Simulation summary

Within r2SCAN, magnetoplumbite (PbFe12O19) is found to have a magnetic moment of 0.62 Bohr magnetons per atom. When it is measured, the saturation moment per atom is 0.581 μB (M-type hexaferrite).
Within LDA, NaBO2 (R-3c, rhombohedral) is found to have a volume of 10.2 Å³/atom. As measured, it has a volume of 11.08 Å³/atom (diffraction).
Within revPBE, sulvanite Cu3VS4 (remark: the highest of several) is found to have a LO(Γ) frequency of 438 1/cm.
Within vdW-DF2, NaYbS2 (R-3m, rhombohedral) is found to have a cell length a of 4.045 Å and a cell length c of 19.988 Å. In the lab, it shows a = 3.904 Å (tabulated as the in-plane octahedron edge).
Within rev-vdW-DF2, GdAgGe (P-62m, hexagonal) is found to have a longitudinal sound velocity of 4.09 km s⁻¹, a transverse elastic wave velocity of 2.34 km s⁻¹ and a Debye temperature of 280 K.
Within optB88-vdW, fluorite-type CoSi2 is found to have an E_form of -0.37 eV/atom. In the lab, it shows a formation enthalpy of -23.6 kcal/mol, or -0.341 eV/atom (CaF2 type, 298 K).
sulvanite Cu3NbS4 (P-43m, cubic) was studied in B3LYP, where its volume equals 22.9 Å³/atom. Measurements on it find a volume of 20.80 Å³/atom (294 K, diffraction).
hexagonal MnPtGa was studied in HSEsol, where its m_spin(Mn) equals 4.26 μ_B.